formula; space group; case; theory; remark; result; experimental value
AlB2-type YB2; -; -; DFT-HSE06; -; D(E) averaged from about 0.4 eV below to about 0.4 eV above EF 0.236 states/eV per atom; -
Cu4SnAs10; R3m; using the Cu4SnP10 cell parameters; DFT (LDA); -; D(E) averaged from about 0.4 eV below to about 0.4 eV above EF 0.166 states/eV per atom; -
B1 CdSe; -; -; MS-PBEl; doubtful; D(E) averaged from about 0.4 eV below to about 0.4 eV above EF 0.292 states/eV per atom; -
V3Cr2W7; Immm; +3.6% biaxial strain in (100), no Poisson relaxation; DFT-HSE06; -; "D(E) averaged from about 0.4 eV below to about 0.4 eV above EF 0.447 states/eV per atom; strain energy Es 70.01 meV per atom; avg. in-plane stress (+ = tension) 19.98 GPa"; -
cubic CrN; -; -; BEEF-vdW; -; "D(E) averaged from about 0.4 eV below to about 0.4 eV above EF 0.790 states/eV per atom; spin polarization near the Fermi level 70.59 %; highest zone-center phonon frequency of the computed cell 452.9 1/cm; highest spin magnetic moment among all atomic sites 2.645 μB"; ordered moment = 2.4 μB (for Cr, in the orthorhombic phase below the Néel point, by neutron diffraction)
ordered SnSb0.5As2.5; Fmm2; -; DFT-r2SCAN; -; "D(E) averaged from about 0.4 eV below to about 0.4 eV above EF 0.366 states/eV per atom; highest zone-center phonon frequency of the computed cell 219.5 1/cm"; -
BaNbP2O8; C2/m; -; DFT (LDA); doubtful: a missing or small moment may come from starting with too little spin, or none; D(E) averaged from about 0.4 eV below to about 0.4 eV above EF 0.530 states/eV per atom; -
Mn3W3Si2; R32; -; DFT-HSE06; -; "D(E) averaged from about 0.4 eV below to about 0.4 eV above EF 0.464 states/eV per atom; Voigt–Reuss–Hill shear modulus 144.0 GPa; Hill Young's modulus EH 370.5 GPa; highest zone-center phonon frequency of the computed cell 363.3 1/cm; ν_VRH 0.287; aggregate compressional wave velocity VP 6.174 km/s"; -